{"formula": "rhombohedral BaSrO₂", "sg": "R3̄m, rhombohedral", "xc": "HSEsol", "mean atomic volume [A^3/atom]": 18}
{"formula": "ScVNi2Sn2", "sg": "R3m", "xc": "DFT-r2SCAN", "mean atomic volume [A^3/atom]": 18}
{"formula": "tetragonal PbTeO₃", "sg": "P4₁, tetragonal", "xc": "r2SCANh", "mean atomic volume [A^3/atom]": 17, "expt.": "PbTeO3 (C2/c): volume = 17.79 Å³/atom (diffraction)"}
{"formula": "monoclinic Nd₂BC", "sg": "C2/m, monoclinic", "xc": "rev-vdW-DF2", "mean atomic volume [A^3/atom]": 21}